Calculated properties

formula; space group; system; theory; remark; result; expt.
Sc4TiN4P; Cm; -; MACE-MPA-0 (machine-learned potential); -; formation energy -1.70 eV/atom; -
Sb3B5N8; Pmm2; on the lattice of Al3B5N8; rev-vdW-DF2; -; DOS near E_F (about ±0.4 eV) 0.253 states/eV per atom; -
intermetallic TiW; Cmmm; +2.4% shear strain between [010] and [100]; DFT-r2SCAN; -; "DOS near E_F (about ±0.2 eV) 1.276 states/eV per atom; Fermi-surface average of v_F 4.247 10⁵ m/s"; -
Co3PdTe4; P2/m; -; DFT-PBE; doubtful; formation energy -0.10 eV/atom; -
2H-NbLiS2; P63/mmc; -3.6% uniaxial strain along [11-20]; DFT-PBEsol; -; average volume per atom 15.1 A^3/atom; unstrained NbLiS2 (P63/mmc): volume = 15.49 Å³/atom (diffraction)
SnGe6Pb; P3m1; -; SevenNet-0 (machine-learned potential); -; average volume per atom 27.9 A^3/atom; -
Pt4Si3Ge; Pm; +1.5% biaxial strain in the (001) plane; DFT-r2SCAN; -; "maximum first-shell Pt–neighbour separation r_max 3.053 Å; lattice strain perpendicular to the (001) planes -1.377 %"; -
potassium lanthanum ruthenium oxide KLaRuO4; I4mm; +3% biaxial strain in the (001) plane; DFT-PBEsol; -; "electronic density of states at the Fermi level N(E_F) 0.713 states/eV per atom; energy difference ΔE with respect to the unstrained lattice 21.55 meV atom⁻¹; mean in-plane stress (negative in compression) 8.147 GPa"; -
Ni2YB2C; I4/mmm; -; PET-OMat-S (machine-learned potential); -; average volume per atom 10.9 A^3/atom; -
Ni2Pt3PdSi3; Amm2; -; DFT-PBEsol; -; formation energy -0.63 eV/atom; -
intermetallic NiAl5; C2/m; +4.5% biaxial strain in the (001) plane, other dimensions held; DFT-r2SCAN; -; "mean nearest-neighbour distance 2.744 Å; shortest Ni nearest-neighbour distance 2.741 Å; maximum first-shell Ni–neighbour separation r_max 2.879 Å"; -
zirconium vanadium silicide ZrVSi4; P2; -; PBEsol+SOC; -; DOS near E_F (about ±0.4 eV) 0.361 states/eV per atom; -
Sc2InN3; Immm; +6.75% shear strain between [100] and [010]; DFT-HSE06; -; computed minimum direct energy gap 2.798 eV; -
rock-salt CdS; Fm-3m; +3% biaxial strain in the (001) plane; DFT-r2SCAN; -; "energy difference ΔE with respect to the unstrained lattice 13.87 meV atom⁻¹; mean in-plane stress (negative in compression) 3.601 GPa"; -
Zn3AgSbO6; R-3c; -; MACE-MPA-0 (machine-learned potential); without LO-TO splitting; maximum zone-center phonon frequency (no LO-TO splitting) 677 cm-1; -
GeTi2O6; C222; -; PBE0; -; computed minimum direct energy gap 6.085 eV; -
scandium bismuth oxide ScBiO4; I-4; -; DFT-PBEsol; doubtful; electron effective mass m* 2.86 m_0; -
fcc Pt; -; -; DFT-PBE; -; average volume per atom 15.6 A^3/atom; volume = 15.08 Å³/atom (diffraction)
intermetallic Ca3Ag2; P4/mbm; -; SevenNet-l3i5 (machine-learned potential); -; lowest zone-center optical phonon frequency (negative if imaginary) 57.84 cm-1; -
gallium scandium indium nitride GaScInN3; P3m1; -; SevenNet-l3i5 (machine-learned potential); -; incompressibility 185 GPa; -
antiperovskite Co4N; -; -; DFT (LDA); -; net spin moment 1.20 μ_B/atom; -
intermetallic WMoAl10; P312; -0.75% uniaxial strain along [1-100]; DFT-r2SCAN; -; mean lateral strain ε_lat 0.138 %; -
titanium platinum silicide Ti3PtSi4; Pm; +0.8% biaxial strain in the (001) plane; DFT (LDA); -; DOS near E_F (about ±0.2 eV) 0.654 states/eV per atom; -
aluminum indium nitride AlInN2; R-3m; -; PET-OMat-S (machine-learned potential); -; formation energy -0.36 eV/atom; -